Calculated properties

| Formula | Symmetry | System | Functional | Remark | Result | expt. |
|---|---|---|---|---|---|---|
| sodium tetraiodoaluminate (NaAlI4) | I-4 | (100) slab, 14.3 Å film | HISS+SOC | - | calculated band gap 5.09 eV | - |
| MgZr | P4/nmm | (101) slab, 8.7 Å film | EAM (force field) | - | surface energy 1.05 J/m2 | - |
| normal spinel magnesium aluminate | - | point defect Zn(Al), 1 in 16 | HSE06 | - | calculated widest gap near the Fermi level 5.684 eV; calculated gap between filled and empty levels 0.463 eV; net spin moment of the cell 1 μB; largest spin moment on one atom 0.125 μB | - |
| Sc5Si2As | Fmmm | neutral point defect V(As), 32-atom cell, from the pure elements | TM | doubtful: it includes the strain energy of another functional's geometry | formation energy 4.71 eV | - |
| gamma-GaSe | R3m | Na substituting for Ga (site 1 of 2), 1 in 14 | HSE06+D3(BJ) | - | calculated widest gap near the Fermi level 1.016 eV; calculated gap between filled and empty levels 1.016 eV | undoped GaSe (R3m): band gap 2.0 eV |
| Ca2PtAl3 | R-3m | - | OFR2 | doubtful: it includes the strain energy of another functional's geometry | formation energy -0.65 eV/atom | - |
| zincblende barium sulfide | - | - | HSE06 | - | volume 43.2 Å³/atom | BaS (Fm-3m): volume 32.58 Å³/atom (diffraction) |
| K2MnI3Cl3 | Fmm2 | - | N12 | doubtful: the cell and its end members may not have kept one structure | energy of mixing from K2MnCl6 and K2MnI6 in the Fm-3m structure 12.34 meV/atom | - |
| lead hafnate (PbHfO3) | P2_1/m | - | HSE06 | - | shortest distance between two atoms 2.079 Å | - |
| Ti2NbN3 | Immm | under -2% of biaxial strain in the (010) plane | PBEsol | - | density of states within about 0.4 eV of the Fermi level 0.405 states/eV per atom | - |
| InAu2Sb | P-6m2 | (11-20) surface, 4.3 Å film | MS-B86bl | doubtful: it includes the strain energy of another functional's geometry | surface energy 0.55 J/m2 | - |
| InAl2BP4 | Amm2 | point defect Ge(B), 1 in 4 | rMS-RPBEl | doubtful: it includes the strain energy of another functional's geometry | substitution energy -0.76 eV | - |